First-principles data

Experiment gives HgSe (F-43m) a zone-centre TO phonon of 121 cm⁻¹ (cubic). zincblende mercury selenide (space group F-43m) was studied in revPBE, where its Γ-point TO mode frequency equals 101 cm^-1. When TiN (Fm-3m) is measured, the volume is 9.49 Å³/atom (diffraction). rock-salt TiN (space group Fm-3m) was studied in DFT-PBE, where its volume equals 9.6 Å^3/atom. Within HLE17, RbPSe6 (space group Pca21) (on the r2SCAN+rVV10 structure) is found to have a calculated E_gap of 2.02 eV. Experimentally, InGaO3 (β-Ga2O3 type, C2/m) has a band gap of 3.3 eV (approximate). InGaO3 II (on the r2SCAN structure) was studied in r2SCAN0, where its calculated minimum direct band gap equals 4.61 eV. In the lab, Cu2GeS3 (Cc) shows a band gap of 1.65 eV (powder, 295 K, quantum-efficiency edge). Within AM05, monoclinic copper germanium sulfide is found to have a calculated E_gap of 0.19 eV. chalcopyrite AgFeSe2 (space group I-42d) was studied in r2SCAN+D4 (remark: in its own antiferromagnetic order), where its net spin moment equals 0.00 μB per atom. In the lab, Rh (Fm-3m) shows a bulk modulus of 270.4 GPa (measurement temperature between 1 and 300 K). fcc rhodium (on the r2SCAN structure) was studied in RPA, where its bulk modulus equals 270 GPa. tetragonal CsInCl3 (space group I4/m) was studied in revTPSS, where its cell length a equals 17.183 angstrom and its lattice parameter c equals 11.115 angstrom.